La9Co2Sn3 [P-3m1] by r2SCAN meta-GGA -> volume per atom 30.5 Å³ per atom
triclinic FeGeSi<sub>30</sub> [P1], (011)-oriented surface, no spin by r2SCAN meta-GGA -> specific surface energy 1.47 J/m2
orthorhombic In<sub>3</sub>ZnZr<sub>2</sub> [Cmmm] by r2SCAN meta-GGA -> ΔH<sub>f</sub> -0.40 eV per atom
AgBi3S5 [C2/m], (001) surface by r²SCAN+rVV10 (remark: may be polar) -> specific surface energy 0.50 J/m2
monoclinic Al<sub>2</sub>GaTe<sub>3</sub> [C2/m] by r2SCAN meta-GGA -> volume per atom 32.9 Å³ per atom
hexagonal Al<sub>3</sub>CoLu<sub>2</sub> [P6<sub>3</sub>/mmc] by r2SCAN meta-GGA -> bulk modulus K 97 GPa
KNa2GdI6 [C2] by r²SCAN+rVV10 (remark: the magnetic order is undecided) -> net spin moment 0.70 μB per atom
monoclinic Ga<sub>2</sub>Li<sub>2</sub>TeSe<sub>3</sub> [C2] by r2SCAN meta-GGA -> shear modulus μ 18 GPa, Young's modulus (Y) 47 GPa
Pb2O3 [P21/c] by G0W0 from r²SCAN -> computed G₀W₀ quasiparticle band gap 2.24 eV
CdI2-type ZrTe<sub>2</sub>, (0001)-oriented surface by r²SCAN+D4 -> specific surface energy 0.13 J/m2
USb2O6 [C2/m] by an optimally tuned hybrid (PBE-based) -> tuned amount of Fock exchange in the short range 38.2 %, Wannier spread Ω of the orbital used for tuning 1.75 Å²
Sc2ZrO [Cmmm] by r2SCAN meta-GGA -> ΔH<sub>f</sub> -1.57 eV per atom
AgAl3As2Te2 [P-4m2] by HSE06 hybrid DFT -> computed smallest direct gap 1.63 eV, computed band gap with SOC 1.47 eV
tetragonal Zn<sub>3</sub>MgTe<sub>4</sub> [I-42m] by HSEsol -> computed energy band gap 2.38 eV [measured: Zn3MgTe4 (alloy, F-43m): band gap 2.4 eV (UV-vis-NIR transmittance)]
rhombohedral PtICl [R-3m] by r²SCAN+rVV10 -> calculated density 6.94 g/cc, formation energy with respect to competing phases 58 meV/atom, cohesive energy 3.31 eV per atom
double perovskite Cs2AgAlBr6 [Fm-3m] by HSEsol -> ΔH<sub>f</sub> -1.40 eV per atom